Simulation summary

When BaCuFSe in #129 is calculated with vdW-DF3-opt2, the calculated bandgap is 1.43 eV. As measured, it has a band gap of 3.0 eV (optical measurement). When dicesium tin hexaiodide double perovskite is calculated with HSE06, the calculated bandgap is 1.17 eV. When beryllium telluride in #216 is calculated with BEEF-vdW, the calculated bandgap is 2.18 eV. Measurements on it find a band gap of 2.8 eV. When AsKSe2 in #9 (based on the r²SCAN-rVV10 crystal structure) is calculated with HSE06 with spin-orbit coupling, the calculated bandgap is 2.20 eV. When titanium trisulphide in #11 (based on the r²SCAN-rVV10 crystal structure) is calculated with HSE06, the calculated bandgap is 1.09 eV. In the lab, it shows a band gap of 0.9 eV (77 K, photocurrent spectroscopy). We ran HSE06 on CdI2-type germanium(II) iodide and found that its calculated bandgap is 2.66 eV. Measurements on it find a band gap of 2.59 eV (optical measurement). When PbCl2-type tin dichloride is calculated with r2SCAN0, the calculated bandgap is 4.85 eV. Experimentally, SnCl2 (Pnma) has a band gap of 3.9 eV (300 K, diffuse reflectance). When CsHoTe3Zn in #63 is calculated with BLYP (remark: 4f levels left out), the calculated bandgap is 1.45 eV. Experimentally, CsHoTe3Zn (Cmcm) has a band gap of 2.12 eV (orthorhombic, approximate).